DFT results

[r2SCAN] NbTi3O8 (C2/m), -1.2% biaxial strain in the (100) plane: atomic volume = 10.7 Å³/atom
[PBE] rhombohedral cesium hexafluoroantimonate (CsSbF6) (R-3) (remark: without LO-TO splitting): highest phonon wavenumber at q = 0 (without LO–TO splitting) = 593 1/cm
[PBE] orthorhombic La2MnSn4 intermetallic (Cmmm): magnetization M = 0.55 μ_B/atom
[PBEsol] chromite (FeCr2O4), +1% uniaxial deformation along [110]: atomic volume = 10.1 Å³/atom [experiment: unstrained FeCr2O4 (Fd-3m): volume 10.50 Å³/atom (diffraction)]
[PET-OMat-S (machine-learned potential)] orthorhombic Si4CGe3 (Amm2): atomic volume = 18.6 Å³/atom
[SevenNet-0 (machine-learned potential)] orthorhombic magnesium zinc tin oxide MgZnSn4O10 (Amm2) (remark: without LO-TO splitting): highest phonon wavenumber at q = 0 (without LO–TO splitting) = 699 1/cm
[r2SCAN] monoclinic indium aluminum nitride In2AlN3 (C2/m): density = 7.281 g/cc, average nearest-neighbor distance ⟨dNN⟩ = 2.140 Å, unit-cell parameter a = 10.04 Å, length of lattice vector b = 4.491 Å, c-axis length = 6.362 Å, interaxial angle β in the conventional cell = 108.2 °
[LDA] hexagonal tin antimonide (SnSb) (P-6m2): average DOS within approximately ±0.4 eV of the Fermi level = 0.544 states/eV per atom